AlLu₄SiNO₈ (P2₁/c, monoclinic) / DFT (r2SCAN) / volume: 12.8 Å³/atom
Al₃Ga₅Te₃Se₅ (P3m1, trigonal), pressure: 0.5 GPa / SevenNet-l3i5+D3(BJ) (machine-learned potential) / volume: 26.7 Å³/atom
Fe5Si7 (I4mm) / DFT (r2SCAN) / volume: 12.6 Å³/atom
NiRbF₆ (R3̄m, rhombohedral) / DFT (PBEsol) / volume: 14.9 Å³/atom
NiTa₂HfSi₄ (Pmm2, orthorhombic), pressure: 3 GPa / hybrid DFT (HSE06) / volume: 14.8 Å³/atom
HgPb₂O₂Cl₂ (C2/m, monoclinic) / DFT (r2SCAN) / volume: 22.3 Å³/atom
Cu₂Sr₃O₅ (Cmmm, orthorhombic) / DFT (PBEsol) / volume: 13.6 Å³/atom
NaSrGeNbO6 (F-43m) / BEEF-vdW / volume: 11.9 Å³/atom
PdAgPt₄Ge₂ (Cm, monoclinic) / HSE12s+SOC / volume: 15.4 Å³/atom
InSc₂YN₄ (Pmmm, orthorhombic) / PET-OMat-S (machine-learned potential) / volume: 12.8 Å³/atom
AgGaTe2 (I-42d), +0.5% uniaxial strain along [110] / CHGNet 0.3.0 (machine-learned potential) (remark: doubtful: it relaxed to a cell whose proportions differ from the given one's by over 8%) / volume: 31.0 Å³/atom; vs experiment: unstrained AgGaTe2 (I-42d): volume = 29.51 Å³/atom (diffraction)
Pt₂BaAs (I4̄2d, tetragonal) / hybrid DFT (HSE06) (remark: doubtful) / volume: 27.8 Å³/atom
Co₂Cu₃Mo (P6̄m2, hexagonal) / DFT (PBEsol) / volume: 12.0 Å³/atom
Co₂RhMgC (P4/mmm, tetragonal), biaxial ε_∥ = +1.5%, (001) plane / DFT (PBEsol) / volume: 11.5 Å³/atom
Cu7Ge (Fm-3m) / DFT (r2SCAN) / volume: 11.9 Å³/atom
HgCdSeTe (Pmm2, orthorhombic) / LAK / volume: 34.3 Å³/atom
TaV5O12 (C2/m) / DFT (r2SCAN) / volume: 10.2 Å³/atom
Cu₂AgS₂O₁₀ (C2/m, monoclinic), under uniaxial strain of -3% in the [010] direction / PET-OMat-S (machine-learned potential) / volume: 13.3 Å³/atom
Al₂Na₂As₃ (P2₁/c, monoclinic), biaxial ε_∥ = +2.4%, (010) plane / DFT (r2SCAN) / volume: 23.6 Å³/atom; vs experiment: unstrained Al2Na2As3 (P21/c): volume = 22.70 Å³/atom (diffraction)
coesite (SiO₂), biaxial ε_∥ = -1%, (100) plane / DFT (PBEsol) / volume: 11.4 Å³/atom; vs experiment: unstrained SiO2 (C2/c): volume = 11.38 Å³/atom (diffraction)
Gd₄Rb₃CsSe₈ (R3̄m, rhombohedral) / MACE-MPA-0 (machine-learned potential) / volume: 32.7 Å³/atom
Pb2LiCuS2F2 (P-4m2) / DFT (PBEsol) / volume: 16.7 Å³/atom
CaC₂ (I4/mmm, tetragonal), pressure: 4 GPa / PET-OMAD-S (machine-learned potential) / volume: 14.5 Å³/atom; vs experiment: CaC2 (P-1) at ambient pressure: volume = 16.32 Å³/atom (diffraction)
ZnNi₂Hf (P4/mmm, tetragonal) / rVV10 / volume: 14.5 Å³/atom